Simulation summary

- PdTe2 (space group P-3m1), +1.5% biaxial strain in the (10-10) plane: HSE volume 25 Å³ per atom; vs expt.: unstrained PdTe2 (P-3m1): volume 23.90 Å³/atom (113 K, diffraction)
- Ba2FeF6 (space group I4/mmm), spins alternating (101) planes: r²SCAN volume 15 Å³ per atom
- ordered In0.5Ga0.5P0.25As0.25Sb0.5 (space group Amm2): vdW-DF volume 31 Å³ per atom
- CsAgF4 (space group P4/mmm): SCAN volume 18 Å³ per atom